Computed values

Calculations on wurtzite gallium arsenide with GW (G0W0 from PBE) yield a theoretical band gap of 0.6 eV. When GaAs (zincblende, F-43m) is measured, the band gap is 1.5 eV.
Calculations on zinc-blende germanium carbide with HSE06@PBE yield a theoretical band gap of 2.4 eV.
Calculations on rhombohedral SrSnCSe (space group R3m) (2 GPa) with PBE yield a theoretical band gap of 0.0 eV.
Calculations on tetragonal ordered Na0.5Li0.5Br (space group P4/mmm) with HSE06 yield a theoretical band gap of 5.8 eV.
With PBE, we obtain for tetragonal Cs2NiO2 (space group I4/mmm) a theoretical band gap of 1.1 eV.
With PBE0@PBE, we obtain for AlB3N4 (space group P-4m2) (+1.5% biaxial strain in the (110) plane) a theoretical band gap of 5.1 eV.
With PBE0, we obtain for tetragonal ordered In0.5Ga0.25Al0.25Sb (space group P-4m2) (+2% [001] uniaxial strain) a theoretical band gap of 1.3 eV.
Calculations on AlSb (space group F-43m) with GW (G0W0 from LDA) yield a theoretical band gap of 1.7 eV. Experimentally, AlSb (F-43m) has a band gap of 1.6 eV (zincblende, 0 K).
Calculations on monoclinic K2La2SiC3O12 (space group Pm) (+2.25% (001) biaxial strain) with PBE+D3 yield a theoretical band gap of 3.4 eV.
Calculations on cubic tungsten(VI) oxide with GW (G0W0 from PBEsol) yield a theoretical band gap of 1.0 eV. Experiment gives WO3 (P21/c) a band gap of 2.7 eV.
Calculations on hexagonal TaWSe4 (space group P-6m2) ((0001) in-plane biaxial strain of +1.5%, no out-of-plane cell relaxation) with LDA yield a theoretical band gap of 0.0 eV.
Calculations on trigonal selenium (Se) (space group P3121) (-1.2% (0001) biaxial strain) with PBE+D3(BJ)+SOC yield a theoretical band gap of 0.2 eV. As measured, unstrained Se (hexagonal selenium, P3121) has a band gap of 1.8 eV (quoted experimental value).
With PBE, we obtain for HfZrMn4 (space group P63mc) (spins ferromagnetic) a theoretical band gap of 0.0 eV.
Calculations on HfZrTi2N4 (space group Pmmm) (+1.6% biaxial strain in the (010) plane) with LDA yield a theoretical band gap of 0.0 eV.
Calculations on cubic cesium tellurium chloride (Cs2TeCl6) (space group Fm-3m) (1 GPa) with PBE yield a theoretical band gap of 2.4 eV. Measurements on Cs2TeCl6 (Fm-3m) at ambient pressure find an optical gap of 2.51 eV (powder, optical absorption edge).
With HSE06, we obtain for tetragonal Sr2ScBiO6 (space group P4/mmm) (remark: doubtful: the step to a band edge, which was taken from another method's bands, may not hold here) a theoretical band gap of 0.9 eV.
With r2SCAN, we obtain for cubic La2TiCoO6 (space group Fm-3m) a theoretical band gap of 0.0 eV.
With r²SCAN+rVV10, we obtain for monoclinic PtWSe4 (space group P2/m) a theoretical band gap of 0.0 eV.
Calculations on orthorhombic zinc metasilicate (ZnSiO3) (space group Ibam) (-1.2% [001] uniaxial strain) with HSE06@PBE yield a theoretical band gap of 5.3 eV.
With WC, we obtain for trigonal ordered Sc0.5Al0.5N (space group P3m1) (+1.2% [11-20] uniaxial strain) a theoretical band gap of 3.1 eV.
Calculations on trigonal TiPd2Te4Se2 (space group P3m1) with PBE yield a theoretical band gap of 0.0 eV.
With B3LYP, we obtain for InGa3O6 (space group Cm) (-1% biaxial strain in the (010) plane) a theoretical band gap of 3.8 eV. Measurements on (In0.25Ga0.75)2O3 (alloy) find a band gap of 4.55 eV (PLD film).
With HSE06, we obtain for wurtzite InN (space group P63mc) a theoretical band gap of 0.6 eV. Experimentally, InN (P63mc) has a band gap of 0.7 eV (300 K, direct).
Calculations on ZnGeO2 (space group P4/nmm) with LDA yield a theoretical band gap of 1.2 eV.
Calculations on rhombohedral bismuth(III) sulfide (Bi2S3) (space group R-3) with LDA yield a theoretical band gap of 0.8 eV. Experimentally, Bi2S3 (Pnma) has a band gap of 1.28 eV.
Calculations on tetragonal K2Na2OCl2 (space group I4/mmm) with HSE06@PBE yield a theoretical band gap of 2.7 eV.
With rSCAN, we obtain for cubic silver(I) oxide (space group Pn-3m) a theoretical band gap of 0.2 eV. When it is measured, the band gap is 1.2 eV.
Calculations on tetragonal strontium gallium tantalate (Sr2GaTaO6) (space group I4/m) ((001) in-plane biaxial strain of +1%, no out-of-plane cell relaxation) with HSE06@PBE yield a theoretical band gap of 5.9 eV.
With PBEsol, we obtain for halite (sodium chloride) (+1% [001] uniaxial strain) a theoretical band gap of 5.0 eV. In the lab, unstrained NaCl (Fm-3m) shows a band gap of 8.5 eV.
Calculations on orthorhombic YScBN3 (space group Imm2) with r2SCAN yield a theoretical band gap of 1.1 eV.
With HSE06@PBE, we obtain for CdZn2S3 (space group P3m1) (on the lattice of MgZn2S3) a theoretical band gap of 2.7 eV.
Calculations on trigonal lanthanum oxyselenide (La2O2Se) (space group P-3m1) with r²SCAN+D3(BJ) yield a theoretical band gap of 2.8 eV.